Fe₅Ga₂Ni in I4/mmm, tetragonal, -2% biaxial strain in the (100) plane; DFT-PBEsol; magnetic moment 1.43 μB per atom
Ca₂O₆PtRu in C2/m, monoclinic; DFT-HSE06; magnetic moment 0.20 μB per atom
CoCrF₆ in R3̄, rhombohedral, on the lattice of CoWF6; DFT-HSE06; magnetic moment 0.62 μB per atom
AuV in P4/nmm, tetragonal, on the lattice of TiAu; r2SCAN+rVV10; magnetic moment 0.52 μB per atom
CeLiS₂ in R3̄m, rhombohedral; DFT-HSE06; magnetic moment 0.25 μB per atom
Cl₄O₄Sc₃V in Fmm2, orthorhombic; MS1; magnetic moment 0.17 μB per atom
NiCo5 in P2/m, on the lattice of NiCu5; BEEF-vdW; magnetic moment 1.51 μB per atom
BaIrCl6 in R-3m; v2-sregTM; magnetic moment 0.12 μB per atom
Ba₂O₄V in I4/mmm, tetragonal, +3% biaxial strain in the (100) plane; HSE03; magnetic moment 0.14 μB per atom
hexagonal Fe₃Sn; OFR2; magnetic moment 1.74 μB per atom; vs lab value: net moment = 1.7 μB/atom (at 2 K, by SQUID magnetometry, on a single crystal)
K2MnCl5Br in I4mm; DFT-PBEsol; magnetic moment 0.33 μB per atom
Fe₂NiPd in Cmmm, orthorhombic, on the lattice of Fe2PtPd; PBEsol+SOC; magnetic moment 1.68 μB per atom
BrCs₂F₅KMo in I4mm, tetragonal, +3% biaxial strain in the (001) plane; DFT-r2SCAN; magnetic moment 0.30 μB per atom
gamma′-Ni3Al in Pm-3m; DFT (LDA); magnetic moment 0.12 μB per atom; vs lab value: saturation moment per atom = 0.0575 μB (L12)
Cu2Sb-type MnAlGe in P4/nmm, -1% biaxial strain in the (110) plane; HSE12; magnetic moment 1.25 μB per atom; vs lab value: unstrained MnAlGe (Cu2Sb type, P4/nmm): saturation moment per atom = 0.567 μB
KErTe2 in R-3m; DFT-HSE06; magnetic moment 0.75 μB per atom
Sm2SbO2 in I4/mmm; DFT-PBEsol; magnetic moment 2.04 μB per atom
L12 MnNi3 in Pm-3m, +2% uniaxial strain along [110]; optB88-vdW; magnetic moment 1.19 μB per atom; vs lab value: unstrained MnNi3 (Cu3Au type (L1_2), Pm-3m): saturation moment per atom = 1.02 μB
CsCl-type CoSi in Pm-3m, -0.5% uniaxial strain along [001]; DFT-r2SCAN; magnetic moment 0.46 μB per atom
Al₂Co₃Ge in P4/mmm, tetragonal; HSEsol; magnetic moment 0.32 μB per atom
VNi2 in Cmcm; v2-sregTM; magnetic moment 0.19 μB per atom
I₆VZr in P3̄1m, trigonal, at 4 GPa; PBEsol0 (remark: not the ground state); magnetic moment 0.38 μB per atom
HfCo2Al in I4/mmm; PBEsol+SOC; magnetic moment 0.24 μB per atom; vs lab value: HfCo2Al (Fm-3m): saturation moment per atom = 0.203 μB (at 4.2 or 5 K)
ordered CuSn₀.₅Si₀.₅O₃ in Pmm2, orthorhombic; DFT-HSE06 (remark: not the ground state); magnetic moment 0.20 μB per atom
Heusler-type Mn₃Si, -3.6% uniaxial strain along [001]; MN15-L; magnetic moment 2.12 μB per atom
CFeN₂ in R3̄m, rhombohedral; WC; magnetic moment 0.00 μB per atom
AgCuF₆ in P312, trigonal; DFT-PBEsol; magnetic moment 0.00 μB per atom
AuCuGeMnSe₄ in I4̄, tetragonal; DFT-PBEsol; magnetic moment 0.58 μB per atom
inverse Heusler Mn2RuSn in F-43m, -1.5% biaxial strain in the (111) plane; DFT (LDA); magnetic moment 1.59 μB per atom
AgRh₂Ti₃ in P4/mmm, tetragonal; DFT-PBEsol; magnetic moment 0.11 μB per atom
F₆O₂Rh in P1̄, triclinic, at 4 GPa; HSE06+D3(BJ); magnetic moment 0.11 μB per atom
Cu₄O₃ in I4₁/amd, tetragonal; DFT (LDA); magnetic moment 0.08 μB per atom